First-principles data

Within HISS, Mn substituting for vanadium (12-fold site) in La1 O1 Se2 V1 in C2/m, #12 (substituted fraction x = 1/6) is found to have a M_tot per cell of 14.49 μB and a maximum local spin moment of 3.949 μB.
Within PBEsol, Ag3 As2 Cs1 Rb2 in R-3m, #166 is found to have a shear modulus (VRH average) of 11.35 GPa, a Hill-averaged Young's modulus of 29.37 GPa, an elastic constant C11 of 38.47 GPa, an elastic constant C12 of 12.61 GPa, an elastic constant C13 of 17.44 GPa and an elastic constant C33 of 43.18 GPa.
Within SCAN+rVV10, the (10-11) face of aluminum diboride in P6/mmm, #191 (6.1 Å thin film) (remark: doubtful: it includes the strain energy of another functional's geometry) is found to have a surface energy per unit area of 1.92 J/m2.
The (10-11) face of Ag2 Ca4 Ga1 in R-3m, #166 (8.8 Å thin film) was studied in r²SCAN, where its surface energy per unit area equals 0.68 J/m2.
Au2 Ca1 Mg1 in R-3m, #166 was studied in PET-OMAD-S (machine-learned potential), where its lowest zone-center optical phonon frequency (negative if imaginary) equals 67.50 1/cm.
Within rev-vdW-DF2, BiSbTe3 in P21/m is found to have a calculated bandgap of 0.16 eV.
The (110) surface of BeCN2 in I-42d (13.6 Å film) was studied in r²SCAN, where its E_vac − E_VBM equals 6.80 eV.
Hg2 S2 Se1 Te3 Zn4 in Cm, #8 was studied in optPBE-vdW (remark: doubtful: it includes the strain energy of another functional's geometry), where its heat of formation equals -0.39 eV per atom.
Within PBEsol, ordered In0.5Al0.5N in P3m1, #156 (ε_biaxial = -0.75%, strain plane (0001) in the ordered-cell basis) is found to have a calculated largest spacing between adjacent energy levels near the Fermi level of 0.577 eV and a calculated highest occupied to lowest unoccupied eigenvalue gap of 0.577 eV. Measurements on In0.5Al0.5N (alloy, wurtzite, P63mc) find an optical gap of 2.56 eV (film, sputtered on sapphire, degenerate n-type 10^20-10^21 cm-3, Burstein-Moss shifted).
A sheet of Zr2NbSe6 was studied in MS0 (remark: doubtful), where its density of states within about 0.4 eV of the Fermi energy equals 0.422 states/eV per atom.
Within r²SCAN, Pb substituting for Hf in Hf1 Se1 in I4_1md, #109 (substituted fraction x = 1/18) is found to have a unit cell dimension a of 3.591 Å, a cell length c of 12.30 Å, an average nearest-neighbor distance at the 6-coordinate dopant site of 2.897 Å and a volume change per atom of 2.433 %.
Within PBEsol, Ag1 Bi2 Pd4 Y1 in P4/mmm, #123 is found to have a volume per atom of 19.1 Å³/atom.
Within TM, a free-standing 2D crystal of Mo1 Nb1 S3 Se1 in Pm, #6 (1L) (remark: doubtful: it includes the strain energy of another functional's geometry) is found to have a heat of formation of -0.96 eV per atom.
The (100) face of Cs4 H1 I1 Te1 in I4mm, #107 (11.3 Å thin film) was studied in WC, where its E_vac − E_VBM equals 2.22 eV.
Within HSE06+D3(BJ), neutral antisite Te on the Se sublattice (site 4 of 6) in ordered Zr0.5Ti0.5Se1.5Te0.5 in Pm, #6 (24-atom supercell, elemental reference states) (remark: doubtful: it includes the strain energy of another functional's geometry) is found to have an E_form of 0.65 eV.
Within HSE06, the (001) face of Ca2 N3 Nb1 in C2/c, #15 (7.9 Å thin film) is found to have a surface energy per unit area of 1.37 J/m2.
Within N12-SX, a (100) film of BaCuSF (about 8 Å thick, with H for the outermost F) is found to have an E_vac − E_VBM of 4.07 eV.
Neutral antisite Te on the S sublattice (next to 2 Cd and 2 Hg) in ordered Cd0.5Hg0.5S0.5Te0.5 in Pm, #6 (calculated in a cell of 24 atoms) was studied in HSEsol+SOC, where its calculated largest spacing between adjacent energy levels near the Fermi level equals 0.283 eV and its calculated highest occupied to lowest unoccupied eigenvalue gap equals 0.283 eV.
Within MACE-MPA-0 (machine-learned potential), Ta5VN10 in Amm2 is found to have a Debye temperature Θ_D from the average sound velocity of 455.0 K.
Within MACE-MPA-0 (machine-learned potential), a neutral O vacancy (site 5 of 6) in Ca4LuB3O10 in Cm (36-atom cell, from the pure elements) is found to have an E_form of 6.46 eV.
Within r²SCAN, hafnium oxide in P4/nbm, #125 is found to have a volume per atom of 11.0 Å³/atom. When HfO2 (P21/c) is measured, the volume is 11.53 Å³/atom (diffraction).
The (11-20) face of Ag1 Ga1 Sc1 in P6_3/mmc, #194 (6.7 Å thin film) was studied in r²SCAN, where its surface energy per unit area equals 1.48 J/m2.
Within HSE06, the (100) face of Ge4 Mo1 Nb1 in C2/m, #12 (12.5 Å thin film) is found to have an E_vac − E_F of 4.20 eV.
The (100) face of ordered W0.75Mo0.25 in P4/nmm, #129 (6.3 Å thin film) was studied in r²SCAN, where its surface energy per unit area equals 4.08 J/m2.